Simulation summary

Q: What does PBEsol give for HfTiRuZn in I4/mmm, tetragonal?
A: The volume per atom is 16 A^3/atom.

Task: estimate the BEEF-vdW result for BaCdCu2Zn in F222, orthorhombic.
Answer: volume per atom 23 A^3/atom

Task: estimate the r²SCAN+SOC result for NbVAu2 in P4/mmm, tetragonal.
Answer: volume per atom 16 A^3/atom

Q: What does MACE-MPA-0 (machine-learned potential) give for SrZn2O3 in Immm, orthorhombic?
A: The volume per atom is 13 A^3/atom.

In experiments on CsO (Immm), the volume is 26.11 Å³/atom (diffraction).
Q: What does PET-MAD-S 1.6 (machine-learned potential) give for cesium peroxide (CsO) in Cmce, orthorhombic?
A: The volume per atom is 26 A^3/atom.

Task: estimate the r²SCAN result for TiMo2Pt2Al3 in P4mm, tetragonal.
Answer: volume per atom 15 A^3/atom

Q: What does PBEsol give for Ga4In2As5Sb in P3m1, trigonal?
A: The volume per atom is 25 A^3/atom.

Task: estimate the PET-OMAD-S+D3(BJ) (machine-learned potential) result for In2Ga4NP4As in P1, triclinic ((100) plane strained biaxially by -0.5%).
Answer: volume per atom 20 A^3/atom

Q: What does SCAN+rVV10 give for hafnium diselenide (HfSe2) in R-3m, rhombohedral ((0001) plane strained biaxially by +1.5%)?
A: The volume per atom is 26 A^3/atom.

Q: What does LDA give for aluminium telluride (Al2Te3) in Imm2, orthorhombic?
A: The volume per atom is 30 A^3/atom.

Q: What does HSE06 give for Cs2LiYI6 in Fm-3m, cubic?
A: The volume per atom is 44 A^3/atom.

Task: estimate the r²SCAN+D3(BJ) result for Rb2PdH2 in I4/mmm.
Answer: volume per atom 23 A^3/atom

Task: estimate the SOGGA result for In2Ga3P4Sb in R3m (-1.6% biaxial strain in the (0001) plane).
Answer: volume per atom 23 A^3/atom

Q: What does r²SCAN give for Na2BeGeS4 in I-4, tetragonal?
A: The volume per atom is 21 A^3/atom.

Q: What does r²SCAN give for ordered Ge0.25Si0.75O2 in Pmmm, orthorhombic?
A: The volume per atom is 8 A^3/atom.

Q: What does HSE06 give for ordered Cs0.5Li0.5AgBr2 in I222, orthorhombic?
A: The volume per atom is 34 A^3/atom.

Q: What does LDA give for AsSeCl in P3m1, trigonal ((0001) plane strained biaxially by +1.5%)?
A: The volume per atom is 23 A^3/atom.

Q: What does r²SCAN+rVV10 give for AlPt in P4/mmm?
A: The volume per atom is 14 A^3/atom.

Q: What does PET-MAD-S 1.6 (machine-learned potential) give for ordered RaMg2Se1.5S1.5 in C2, monoclinic?
A: The volume per atom is 26 A^3/atom.

Q: What does HSE06+D3 give for SiSSe in Ima2 (+2% biaxial strain in the (010) plane)?
A: The volume per atom is 29 A^3/atom.

Task: estimate the LDA result for Y3PdAl3Si2 in P-62m, hexagonal.
Answer: volume per atom 19 A^3/atom

Task: estimate the PBEsol result for BaMg2O3 in Immm (at 12 GPa).
Answer: volume per atom 12 A^3/atom

Q: What does HSE06 give for BaSc2Zn2 in Cmmm, orthorhombic?
A: The volume per atom is 28 A^3/atom.

Q: What does PET-OMat-S (machine-learned potential) give for Sc2Co3Ga in R-3m, rhombohedral (+0.5% strain applied along the [1-100] axis)?
A: The volume per atom is 14 A^3/atom.

Q: What does PET-MAD-S 1.6 (machine-learned potential) give for Zn4SeS2Te in Cm?
A: The volume per atom is 23 A^3/atom.

Task: estimate the HSE06 result for LaPtSb in Cmcm, orthorhombic.
Answer: volume per atom 25 A^3/atom

Task: estimate the r²SCAN result for BeCd3Se2Te2 in Cmm2, orthorhombic.
Answer: volume per atom 29 A^3/atom

Q: What does r²SCAN give for Zr3TaC2N2 in R-3m, rhombohedral ((0001) plane strained biaxially by -1.5%)?
A: The volume per atom is 12 A^3/atom.

Task: estimate the r²SCAN result for ordered Cd0.5Mg0.5Se in P4/mmm, tetragonal.
Answer: volume per atom 22 A^3/atom

Q: What does r²SCAN give for Y3Sb2Se in C2/m, monoclinic?
A: The volume per atom is 28 A^3/atom.

Q: What does rev-vdW-DF2 give for Ba2Cu2In in Immm, orthorhombic?
A: The volume per atom is 29 A^3/atom.

Task: estimate the PBEsol result for In2Ga3AlSb6 in P3m1, trigonal.
Answer: volume per atom 31 A^3/atom